First-principles data

Within r2SCAN, Al$_{3}$CoIrNiZr$_{3}$ (No. 174) is found to have a volume of 16.2 Å³ per atom.
Within HSE06+D3, CSe2 (Pa-3) (at 3 GPa) is found to have a volume of 24.9 Å³ per atom.
Within PET-OMat-S (machine-learned potential), CoGe$_{2}$Ni (No. 11) is found to have a volume of 13.1 Å³ per atom.
Within r2SCAN, CaMgRb$_{2}$Sb$_{2}$ (No. 115) (uniaxially strained by -1% along [001]) is found to have a volume of 37.4 Å³ per atom.
Within PET-MAD-S 1.6 (machine-learned potential), AlLaS$_{3}$ (No. 167) is found to have a volume of 20.5 Å³ per atom.
Within r2SCAN, CdF$_{3}$Na (No. 161) (uniaxially strained by -2% along [11$\bar{2}$0]) is found to have a volume of 14.1 Å³ per atom.
Within r2SCAN, CaTiN2 (I41/amd) is found to have a volume of 11.7 Å³ per atom. In experiments on CaTiN2 (Pmmn), the volume is 13.41 Å³/atom (293 K, diffraction).
Within optPBE-vdW, AlCu$_{5}$NiRu (No. 25) is found to have a volume of 12.5 Å³ per atom.
Ba$_{3}$Fe$_{2}$O$_{9}$Sr (No. 164) was studied in r2SCAN, where its volume equals 13.9 Å³ per atom.
C$_{4}$H$_{12}$Br$_{4}$FeP (No. 216) ((001) biaxial strain, ε = +2%) was studied in SevenNet-l3i5+D3(BJ) (machine-learned potential), where its volume equals 14.9 Å³ per atom.
MgO$_{2}$Zn (No. 122) ((001) biaxial strain, ε = -0.75%) was studied in rigid-ion Morse (force field), where its volume equals 11.9 Å³ per atom.
Within PET-OMAD-S (machine-learned potential), Pb3Zn4Se7 (Cm) is found to have a volume of 27.8 Å³ per atom.
Within MACE-MPA-0 (machine-learned potential), Zr3Pd4In2 (P-3m1) (at 3 GPa) is found to have a volume of 18.3 Å³ per atom.
CsCu$_{2}$Rb$_{3}$Sn$_{2}$ (No. 6) was studied in r2SCAN, where its volume equals 39.7 Å³ per atom.
CuNpOP (No. 129) was studied in PBEsol, where its volume equals 13.9 Å³ per atom. Experiment gives it a volume of 14.57 Å³/atom (100 K, diffraction).
Within r2SCAN+rVV10, NiRuSi$_{3}$V (No. 25) is found to have a volume of 14.1 Å³ per atom.